Calculated properties

DFT-r2SCAN run on KLiZnO2 [C2/m] finished: mean atomic volume = 12.7 Å^3/atom
DFT-r2SCAN run on Cu2BeSiSe4 [I-42m] finished: mean atomic volume = 19.7 Å^3/atom
DFT-r2SCAN run on K2NaInBr6 [P2_1/c] finished: mean atomic volume = 31.9 Å^3/atom
r2SCAN+rVV10 run on Ba3ScPo2Se3 [P63/mcm] finished: mean atomic volume = 32.7 Å^3/atom
r2SCAN+rVV10 run on U2V2O11 [C2/m] finished: mean atomic volume = 12.6 Å^3/atom; vs experiment: U2V2O11 (P21/c): volume = 15.70 Å³/atom (diffraction)
DFT-r2SCAN run on Mg2FeH6 [Fm-3m] finished: mean atomic volume = 7.1 Å^3/atom; vs experiment: volume = 7.38 Å³/atom (diffraction)
DFT-r2SCAN run on Pd7TlH [F-43m] finished: mean atomic volume = 14.2 Å^3/atom
DFT-r2SCAN run on CaMg2Pt [Cmcm] finished: mean atomic volume = 22.7 Å^3/atom